First-principles data

We ran AM05 on CaMnO$_{8}$S$_{2}$ (C2/m, monoclinic) (using the CaCoS$_{2}$O$_{8}$ cell parameters) and found that its total magnetic moment per atom is 0.4 μB/atom.

We ran HSE06 on NbW (R3, rhombohedral) and found that its theoretical bandgap energy is 0.0 eV.

When SrGa4O7 (C2/c) (+1.5% uniaxial strain along [010], other dimensions held) is calculated with PBEsol, the lowest optical-branch frequency at the BZ center (negative for an imaginary mode) is 72.75 cm⁻¹, the mean clamped-ion dielectric constant is 3.383 and the orientationally averaged refractive index in the long-wavelength limit is 1.839.

We ran r2SCAN on Cr$_{7}$Mo (I4/mmm, tetragonal) (+1% equibiaxial strain in (001)) and found that its average DOS within approximately ±0.2 eV of the Fermi level is 0.623 states/eV per atom, its ΔE vs. the undeformed cell is 4.197 meV/atom and its mean in-plane stress (negative in compression) is 5.552 GPa.

When Ba$_{2}$BiNbO$_{6}$ (C2/m, monoclinic) (under uniaxial strain of -0.8% in the [001] direction) is calculated with HSE06, the theoretical bandgap energy is 3.1 eV. When Ba2BiNbO6 (double perovskite, R-3) is measured, the band gap is 2.8 eV (film, 300 K, UV-vis-NIR absorption).

When CsLiI2 (P4/nmm) (+3% uniaxial strain along [001]) is calculated with PBEsol, the atomic volume is 41 Å³ per atom.

When Zn2GeTe4 (I-4) is calculated with SevenNet-l3i5 (machine-learned potential), the lowest optical-branch frequency at the BZ center (negative for an imaginary mode) is 58.16 cm⁻¹.

We ran PBEsol on La$_{2}$NiZn (Fm$\bar{3}$m, cubic) and found that its B$_{0}$ is 61 GPa.

When RuTe2 (Pa-3) (at 3 GPa) is calculated with LAK, the theoretical bandgap energy is 0.5 eV. Experiment gives RuTe2 (Pa-3) at ambient pressure a band gap of 0.39 eV (single crystal, optical absorption).

We ran PBEsol on CdCN2 (R-3m) (-1.5% uniaxial strain along [11-20]) and found that its ε$_{s}$ is 12.

We ran HSE06 on NbO$_{8}$Si$_{2}$Y (I$\bar{4}$m2, tetragonal) and found that its theoretical minimum direct band gap is 4.342 eV.

We ran HSE06 on AsBaO$_{6}$Sb (P312, trigonal) and found that its lowest optical-branch frequency at the BZ center (negative for an imaginary mode) is 92.15 cm⁻¹.

When PbZn3Se2Te2 (Cm) is calculated with PBEsol, the atomic volume is 28 Å³ per atom.

When thortveitite-type indium disilicate (+2% strain along [001], no Poisson relaxation) is calculated with HSE06, the lowest optical-branch frequency at the BZ center (negative for an imaginary mode) is 108.5 cm⁻¹.

We ran WC on Cu$_{2}$MgTe$_{2}$ (R$\bar{3}$m, rhombohedral) (remark: doubtful: it includes the strain energy of another functional's geometry) and found that its formation energy is -0.3 eV atom⁻¹.

When CuGeSiTa (P4/nmm, tetragonal) is calculated with r2SCAN+SOC, the average DOS within approximately ±0.2 eV of the Fermi level is 0.213 states/eV per atom.

We ran PET-OMat-S (machine-learned potential) on B3N2P (I-4m2) and found that its elastic stiffness coefficient c$_{44}$ is 238.6 GPa, its Poisson's ratio (Hill) is 0.178, its theoretical Vickers hardness (H$_{v}$, empirical model) is 31.55 GPa, its longitudinal acoustic velocity (polycrystalline average) is 12.73 km/s, its transverse acoustic velocity v$_{T}$ in polycrystalline form is 7.969 km/s and its θ$_{D}$^el is 1324 K.

We ran PBEsol on InN$_{4}$ScY$_{2}$ (Cmmm, orthorhombic) (remark: without LO-TO splitting) and found that its highest phonon wavenumber at q = 0 (without LO–TO splitting) is 615 cm⁻¹.

When copper niobate (P$\bar{1}$, triclinic) is calculated with PBEsol (remark: not the ground state), the total magnetic moment per atom is 0.1 μB/atom.

When As$_{2}$Ga$_{3}$InSb$_{2}$ (Pmm2, orthorhombic) is calculated with PBEsol, the atomic volume is 27 Å³ per atom.

When MgSnP2 (I-42d) is calculated with rMS-RPBEl, the atomic volume is 26 Å³ per atom.

We ran PBEsol on Al$_{5}$Fe$_{4}$Mn$_{2}$Sn (Imm2, orthorhombic) and found that its total magnetic moment per atom is 0.8 μB/atom.

We ran PET-MAD-S 1.6 (machine-learned potential) on PbS$_{3}$Sr$_{2}$ (P$\bar{3}$m1, trigonal) (remark: without LO-TO splitting) and found that its highest phonon wavenumber at q = 0 (without LO–TO splitting) is 261 cm⁻¹.

We ran WC on GaAl3P2Sb2 (P-4m2) and found that its effective mass of electrons is 0.39 m₀.